Calculated properties

- Rb3CuI2 [Immm], (001) plane strained biaxially by +1.5%: MACE-MPA-0 (machine-learned potential) (remark: without LO-TO splitting) highest zone-center phonon frequency 77 cm-1
- In5NP2As2 [R3m], -1.6% biaxial strain in the (0001) plane: r2SCAN meta-GGA (remark: without LO-TO splitting) highest zone-center phonon frequency 511 cm-1
- NaCl-type InTe, shear strain of +4.5% between the [001] and [110] directions: GGA-PBEsol (remark: without LO-TO splitting) highest zone-center phonon frequency 91 cm-1
- TaGe [I41md]: HSE12s (remark: without LO-TO splitting) highest zone-center phonon frequency 264 cm-1
- Ti2Rh2BiAs [P-4m2]: optB86b-vdW (remark: without LO-TO splitting) highest zone-center phonon frequency 281 cm-1
- SrZnO2 [R-3m], (10-10) plane strained biaxially by -2%: r2SCAN+D4 (remark: without LO-TO splitting) highest zone-center phonon frequency 795 cm-1
- TaIrNi [Imm2]: SevenNet-0 (machine-learned potential) (remark: doubtful: it relaxed to a cell whose proportions differ from the given one's by over 8%; without LO-TO splitting) highest zone-center phonon frequency 202 cm-1
- VOCl2Br [C2/m]: HSE06+D3(BJ) (remark: without LO-TO splitting) highest zone-center phonon frequency 441 cm-1
- YNi2In [P63/mmc]: GGA-PBEsol (remark: without LO-TO splitting) highest zone-center phonon frequency 210 cm-1
- chalcopyrite MgSiP2 [I-42d]: GGA-PBEsol (remark: without LO-TO splitting) highest zone-center phonon frequency 480 cm-1
- Hf3SSe4Te [P3m1], +1% uniaxial strain along [11-20]: rVV10 (remark: without LO-TO splitting) highest zone-center phonon frequency 279 cm-1
- BaCu4As2 [Cmmm], (100) plane strained biaxially by -1.2%: PET-OMAD-S (machine-learned potential) (remark: without LO-TO splitting) highest zone-center phonon frequency 259 cm-1
- omega-phase Ti, -0.75% uniaxial strain parallel to [0001]: HSEsol (remark: without LO-TO splitting) highest zone-center phonon frequency 258 cm-1
- Rb3RhH6 [Fm-3m], -2.4% uniaxial strain parallel to [110]: GGA-PBEsol (remark: without LO-TO splitting) highest zone-center phonon frequency 1950 cm-1
- Cu2HgGeTe2SSe [Cm], +1.2% uniaxial strain parallel to [001]: r2SCAN meta-GGA (remark: without LO-TO splitting) highest zone-center phonon frequency 311 cm-1
- CdSe [R3m], -1% uniaxial strain parallel to [1-100]: Stillinger-Weber (force field) (remark: without LO-TO splitting) highest zone-center phonon frequency 261 cm-1
- BaMgTiSe4 [P4/nbm]: GGA-PBEsol (remark: without LO-TO splitting) highest zone-center phonon frequency 374 cm-1
- VMn3Ga2C2 [P3m1]: GGA-PBEsol (remark: without LO-TO splitting) highest zone-center phonon frequency 711 cm-1
- ZrMoSi4C6 [Pmm2]: MACE-MPA-0 (machine-learned potential) (remark: without LO-TO splitting) highest zone-center phonon frequency 788 cm-1
- Sr2Au3Ge [R-3m]: r2SCAN meta-GGA (remark: without LO-TO splitting) highest zone-center phonon frequency 148 cm-1
- Sc3Ga2Al2N7 [R-3m]: HSE06 hybrid DFT (remark: without LO-TO splitting) highest zone-center phonon frequency 776 cm-1
- Ba2HfSe4 [I4/mmm], biaxially strained by +1.5% in the (001) plane, cell otherwise fixed: PET-OMAD-S+D3(BJ) (machine-learned potential) (remark: without LO-TO splitting) highest zone-center phonon frequency 235 cm-1
- wurtzite BP [P63mc]: GGA-PBEsol (remark: without LO-TO splitting) highest zone-center phonon frequency 807 cm-1; vs observed: BP (zinc blende, F-43m): highest zone-centre phonon = 794 cm⁻¹ (300 K, Raman scattering)
- ottemannite Sn2S3 [Pnma]: r2SCAN+rVV10 (remark: without LO-TO splitting) highest zone-center phonon frequency 323 cm-1
- Nb5Ag [P4/mmm], cell parameters taken from Nb5Cu: r2SCAN meta-GGA (remark: without LO-TO splitting) highest zone-center phonon frequency 245 cm-1
- Zn2Ge2P3Sb [C2], cell parameters taken from Zn2Ge2P3As: GGA-PBEsol (remark: without LO-TO splitting) highest zone-center phonon frequency 396 cm-1
- Pb2Zn2SSe3 [R3m], cell parameters taken from Hg2Zn2SSe3: GGA-PBEsol (remark: without LO-TO splitting) highest zone-center phonon frequency 266 cm-1
- Mg3Zn3GeO8 [C2/m]: r2SCAN meta-GGA (remark: without LO-TO splitting) highest zone-center phonon frequency 619 cm-1
- Mg2C3 [C2/m], (100) plane strained biaxially by +3%: PET-MAD-S 1.6 (machine-learned potential) (remark: without LO-TO splitting) highest zone-center phonon frequency 1736 cm-1
- La2YScO6 [P1]: GGA-PBEsol (remark: without LO-TO splitting) highest zone-center phonon frequency 584 cm-1
- GaB4P4Sb [Imm2]: HSE06 hybrid DFT (remark: without LO-TO splitting) highest zone-center phonon frequency 762 cm-1
- LaPt4Zn [Cmmm]: r2SCAN meta-GGA (remark: without LO-TO splitting) highest zone-center phonon frequency 236 cm-1